{"compound": "WFe14Al intermetallic", "space_group": "P4/mmm, No. 123", "method": "r2SCAN", "volume [Å³/atom]": 12.0}
{"compound": "LaAg2Sb2 (lanthanum silver antimonide)", "space_group": "Cmcm, No. 63", "method": "r2SCAN+rVV10", "volume [Å³/atom]": 24.5}
{"compound": "Ca2Pd3P4 (calcium palladium phosphide)", "space_group": "I4/mmm, No. 139", "method": "r2SCAN", "volume [Å³/atom]": 18.1}
{"compound": "meyerhofferite (CaB3O3(OH)5·H2O)", "method": "r2SCAN+rVV10", "volume [Å³/atom]": 8.4, "experiment": "volume 8.74 Å³/atom (diffraction)"}
{"compound": "CeNpN2Te", "space_group": "I4mm", "method": "r2SCAN", "volume [Å³/atom]": 20.2}
{"compound": "C6H4F2O", "space_group": "P2_12_12_1, No. 19", "method": "r2SCAN+rVV10", "volume [Å³/atom]": 9.7, "experiment": "volume 10.53 Å³/atom (200 K, diffraction)"}
{"compound": "huntite-type B4Fe3GdO12", "method": "r2SCAN+U", "volume [Å³/atom]": 10.1, "experiment": "volume 9.87 Å³/atom (297 K, diffraction)"}
{"compound": "HO2Yb", "space_group": "Pnma, No. 62", "method": "r2SCAN", "volume [Å³/atom]": 11.5}